{"compound": "Mo2PtB2", "space_group": "Immm", "system": "on the lattice of Mo2CoB2", "method": "DFT-PBEsol", "density of states within about 0.2 eV of the Fermi level [states/eV per atom]": 0.372, "Drude plasma energy (mean over directions) [eV]": 4.816, "resistivity times mean free path, ρλ (mean over directions) [10⁻¹⁶ Ω m²]": 10.89}
{"compound": "MgK2ZnH5F", "space_group": "I4mm", "method": "DFT-HSE06", "density [g/cm³]": 2.537, "mean distance to the nearest neighbour [Å]": 2.029, "lattice constant a [Å]": 5.435, "lattice constant c [Å]": 8.502, "mean distance from F to its 2 nearest neighbours [Å]": 2.236, "mean distance from H to its 2 nearest neighbours [Å]": 1.950}
{"compound": "CdAgPt2In2", "space_group": "P-4m2", "method": "optB88-vdW", "volume [Å³ per atom]": 22.3}
{"compound": "AgCuAl2Se4", "space_group": "I-42m", "method": "DFT-r2SCAN", "lattice constant a [Å]": 5.595, "lattice constant c [Å]": 11.77, "density [g/cm³]": 4.878, "mean distance to the nearest neighbour [Å]": 2.444}
{"compound": "Ag3TiF7", "space_group": "R3m", "method": "DFT-r2SCAN", "electron effective mass [electron masses]": 0.69}
{"compound": "PbMgSnS3", "space_group": "Imm2", "method": "DFT-HSE06", "computed smallest direct gap [eV]": 1.464, "hole mass (harmonic mean over directions) [m_e]": 0.312}
{"compound": "RaMgBiH", "space_group": "P3m1", "method": "DFT-PBEsol", "bulk modulus [GPa]": 32}
{"compound": "zinc-blende CdTe", "system": "applied [001]–[110] shear of +3%", "expt.": "unstrained CdTe (F-43m): highest zone-centre phonon 141 cm⁻¹ (Raman scattering)", "method": "DFT-PBEsol", "remark": "without LO-TO splitting", "highest zone-center phonon [cm⁻¹]": 142}
{"compound": "CdHgZn2Te4", "space_group": "P-42m", "method": "GLLB-SC", "electron effective mass [electron masses]": 0.06}
{"compound": "cubic AlN", "space_group": "F-43m", "system": "applied [001]–[110] shear of +2.4%", "expt.": "unstrained AlN (zincblende, F-43m): band gap 5.4 eV (indirect)", "method": "AM05", "computed band gap [eV]": 3.08}
{"compound": "AgAlS2", "space_group": "P3m1", "system": "biaxially strained by +3% in the (0001) plane, cell otherwise fixed", "method": "WC", "energy relative to the unstrained cell [meV/atom]": 17.52, "mean in-plane stress, positive in tension [GPa]": 4.907}
{"compound": "ScGa2AlN4", "space_group": "Pmm2", "method": "DFT-PBEsol", "hole mass (harmonic mean over directions) [m_e]": 1.422, "shear modulus (Hill average) [GPa]": 74.78, "Young's modulus (Hill average) [GPa]": 196.5, "Poisson's ratio (Hill average)": 0.314, "longitudinal speed of sound in a polycrystal [km/s]": 7.658}
{"compound": "HfV2", "space_group": "I4/mmm", "expt.": "HfV2 (C15 Laves (MgCu2 type), Fd-3m): band gap 0 eV (a metal, no gap)", "method": "DFT-HSE06", "computed band gap [eV]": 0.00}
{"compound": "YCu3Zn2", "space_group": "Cmmm", "method": "DFT-HSE06", "formation energy [eV per atom]": -0.28}
{"compound": "K6B2Sb2AsP", "space_group": "P1", "method": "DFT-PBEsol", "formation energy [eV per atom]": -0.24}
{"compound": "Ag2LaCu", "space_group": "F-43m", "method": "DFT-r2SCAN", "density [g/cm³]": 8.163, "mean distance to the nearest neighbour [Å]": 3.023, "lattice constant a [Å]": 6.982, "mean distance from the Ag site to its 8 nearest neighbours [Å]": 3.023}
{"compound": "CaFeOS", "space_group": "P2_1", "system": "-1.2% biaxial strain parallel to (100)", "expt.": "unstrained CaFeOS (P63mc): volume 17.29 Å³/atom (293 K, diffraction)", "method": "DFT-HSE06", "volume [Å³ per atom]": 17.6}
{"compound": "AlSe", "space_group": "Pnnm", "method": "r²SCAN+D4", "remark": "without LO-TO splitting", "highest zone-center phonon [cm⁻¹]": 446}
{"compound": "WZnAl2", "space_group": "Fmmm", "method": "r²SCAN+SOC", "density of states within about 0.4 eV of the Fermi level [states/eV per atom]": 0.081}
{"compound": "δ-WN", "space_group": "P-6m2", "system": "+1% biaxial strain parallel to (10-10)", "method": "DFT (LDA)", "density of states within about 0.2 eV of the Fermi level [states/eV per atom]": 0.491, "mean Fermi velocity [10⁵ m/s]": 7.370, "energy relative to the unstrained cell [meV/atom]": 5.369, "mean in-plane stress, positive in tension [GPa]": 8.580}
{"compound": "TaAl2", "space_group": "Cmmm", "method": "DFT-HSE06", "lowest optical phonon at the zone centre (negative if imaginary) [cm⁻¹]": 129.9}
{"compound": "Cd2Be2SSe3", "space_group": "Amm2", "method": "DFT-HSE06", "computed band gap [eV]": 2.47}
{"compound": "SnC5Si2", "space_group": "I-4", "method": "GFN1-xTB (tight binding)", "elastic constant C13 [GPa]": 169.8, "elastic constant C33 [GPa]": 395.7, "elastic constant C44 [GPa]": 183.5, "Poisson's ratio (Hill average)": 0.245, "Vickers hardness (empirical estimate) [GPa]": 22.45, "longitudinal speed of sound in a polycrystal [km/s]": 9.517}
{"compound": "TaCoPtZn", "space_group": "I-4m2", "method": "DFT-r2SCAN", "formation energy [eV per atom]": -0.39}
{"compound": "cubic CdSe", "space_group": "F-43m", "system": "-3% biaxial strain parallel to (110)", "method": "DFT-r2SCAN", "lowest optical phonon at the zone centre (negative if imaginary) [cm⁻¹]": 168.3}
{"compound": "Ca3Ag2", "space_group": "Immm", "method": "DFT-HSE06", "formation energy [eV per atom]": -0.21}
{"compound": "K2HfRuO6", "space_group": "Fm-3m", "system": "on the lattice of K2NbRuO6", "method": "DFT-r2SCAN", "density of states within about 0.2 eV of the Fermi level [states/eV per atom]": 0.489}
{"compound": "Cs2CoCl6", "space_group": "Fm-3m", "method": "WC", "magnetic moment [μB per atom]": 0.11}
{"compound": "A15 Mo3Si", "method": "DFT (LDA)", "density of states within about 0.2 eV of the Fermi level [states/eV per atom]": 0.493}
{"compound": "Hg2Cd3S4Se", "space_group": "R3m", "system": "+2% biaxial strain parallel to (0001)", "method": "HISS", "computed smallest direct gap [eV]": 1.159, "energy relative to the unstrained cell [meV/atom]": 6.610, "mean in-plane stress, positive in tension [GPa]": 2.026}
{"compound": "Pb2HgO2I2", "space_group": "C2/m", "method": "DFT-r2SCAN", "computed band gap [eV]": 2.09}
{"compound": "Zr2TiS3H3I3", "space_group": "Cm", "method": "r²SCAN+D3(BJ)-ATM", "electron effective mass [electron masses]": 1.24}